Simulation summary

compound, symmetry, case, theory, remark, result, experimental value
C2 Cr1 Mo3 N2, P3m1, -, HISS+SOC, -, calculated VBM–CBM gap 0.00 eV, -
Ni2SiO4, Fd-3m, -1% uniaxial strain along [111], PBEsol+DMFT, -, largest local d moment surviving at long times in the paramagnet 1.878 μB; largest instantaneous d-shell moment m_inst 1.910 μB, -
Cd1 Pb1 S1 Te1, R3m, -, MACE-MPA-0 (machine-learned potential), -, Hill shear modulus 5.69 GPa; Young's modulus (Voigt–Reuss–Hill average) 16.41 GPa; elastic constant C11 54.12 GPa; elastic constant C12 49.20 GPa; elastic constant C13 35.99 GPa; elastic constant C33 66.94 GPa, -
As1 Rb1 Zn1, P63/mmc, -, TASK, -, me* 0.10 m₀, -
In2Si4O11, P-1, -, HSE06+D3, -, density 3.405 g/cm^3; average nearest-neighbor distance ⟨dNN⟩ 1.674 Å; a-axis length 5.362 Å; cell length b 5.365 Å; lattice parameter c 10.02 Å; average of the 5 shortest interatomic distances from the In site 2.056 Å, -
Co2 Cu2 Fe3, C2/m, -, MACE-MPA-0 (machine-learned potential), -, formation energy 0.10 eV/atom, -
SnRhF6, R-3, -, SevenNet-l3i5 (machine-learned potential), -, B0 39 GPa, -
gallium(II) sulfide (GaS), P-3m1, -, r2SCAN+D3(BJ), -, atomic volume 21.6 A^3/atom, GaS (P63/mmc): volume = 21.57 Å³/atom (diffraction)
C4H8I4Sn, P-421c, -, HSE06+D3(BJ), -, atomic volume 18.0 A^3/atom, "volume = 19.25 Å³/atom (298 K, diffraction)"
Ga3 Pt5, Pbam, -3% uniaxial strain along [001], PBEsol, -, atomic volume 14.6 A^3/atom, unstrained Ga3 Pt5 (Cmmm): volume = 14.74 Å³/atom (diffraction)
Mg4 Se5 Te1 Zn2, P3m1, -, PBEsol, -, formation energy -0.94 eV/atom, -
Al1 Pt1 Zr1, P-62m, -2% uniaxial strain along [1-100], r²SCAN, -, atomic volume 17.6 A^3/atom, -
In2 Mn3 Si1, Cmmm, -, HSEsol, doubtful, atomic volume 18.2 A^3/atom, -
potassium thiogallate (KGaS2), C2, -, HSE06, -, calculated VBM–CBM gap 4.16 eV, -
As1 Er1 Ni1, F-43m, -, HSE06, doubtful, calculated VBM–CBM gap 0.59 eV, -
Ti2Cu3, I4/mmm, -1% biaxial strain in the (001) plane, HISS, "doubtful: the cells may be in different spin or electronic states, so their differences needn't come from the stated change", magnetic moment 0.35 μB per atom, -